Calculated properties

LaMnSi2 in Cmcm by AM05 → magnetic moment per atom 0.4 μ_B/atom [experiment: net moment 0.45 μB/atom (extrapolated to infinite field, at 4.2 K, by magnetic measurements, on a polycrystal)]
orthorhombic iron selenide in Cmme, No. 67, biaxially strained by -1.5% in the (001) plane by DFT (LDA) → magnetic moment per atom 0.0 μ_B/atom
MnNbAs2 in P-3m1, No. 164, biaxially strained by -2% in the (0001) plane by DFT-PBE (remark: doubtful: it relaxed to a cell whose proportions differ from the given one's by over 8%) → magnetic moment per atom 0.8 μ_B/atom
tau-MnAl in P4/mmm by DFT-PBE → magnetic moment per atom 1.2 μ_B/atom
FeCoPtNi in Pmmm, No. 47, (010) biaxial strain, ε_∥ = +1.6%, ε_⊥ = 0 by revTPSS → magnetic moment per atom 1.4 μ_B/atom [experiment: unstrained Fe0.25Co0.25Ni0.25Pt0.25 (alloy, Fm-3m): saturation moment per atom 1.456 μB (50 K, isothermal magnetization curve)]
NaCrSe2 in C2/m by DFT-PBEsol (remark: not the ground state) → magnetic moment per atom 0.0 μ_B/atom [experiment: NaCrSe2 (R-3m): saturation moment per atom 0.75 μB (single crystal, in a saturating field, 2 K, SQUID magnetometry)]
MnPtNi2 in R-3m, No. 166 by vdW-DF (remark: not the ground state) → magnetic moment per atom 1.3 μ_B/atom
Cr3CuZn4 in Im-3m, No. 229 by DFT-PBEsol → magnetic moment per atom 0.0 μ_B/atom
BaSrV2O7 in Immm, No. 71 by PBE+U → magnetic moment per atom 0.0 μ_B/atom
Ba2LaMn2O7 in I4/mmm, No. 139 by PBE+U → magnetic moment per atom 0.6 μ_B/atom
Mn3CuZn4 in Cmmm by DFT-PBEsol → magnetic moment per atom 1.0 μ_B/atom
cuprous chromite in C2/m, No. 12 by PBEsol+U → magnetic moment per atom 0.0 μ_B/atom